Task: estimate the r2SCAN result for Mg2ScPd in No. 63.
Answer: lattice constant a 3.935 Å, lattice constant b 9.823 Å and lattice constant c 8.339 Å

Q: What does PBEsol give for KNa3H4 in Pm-3m?
A: The density is 1.445 g/cm³, the mean distance to the nearest neighbour is 2.525 Å, the lattice constant a is 5.050 Å, the mean distance from K to its 6 nearest neighbours is 2.525 Å and the mean distance from Na to its 6 nearest neighbours is 2.525 Å.

Q: What does HSE06 give for W2Sn2TeS7 in No. 1?
A: The density of states within about 0.4 eV of the Fermi level is 0.253 states/eV per atom.

Q: What does optB88-vdW give for the (0001) surface of D024 TiPt3 in No. 194 (6.7 Å thick layer)?
A: The work function is 5.48 eV.
In the lab, TiPt3 (Pm-3m) shows a work function of 5.02 eV (single crystal, (111) face, ultraviolet photoelectron spectroscopy).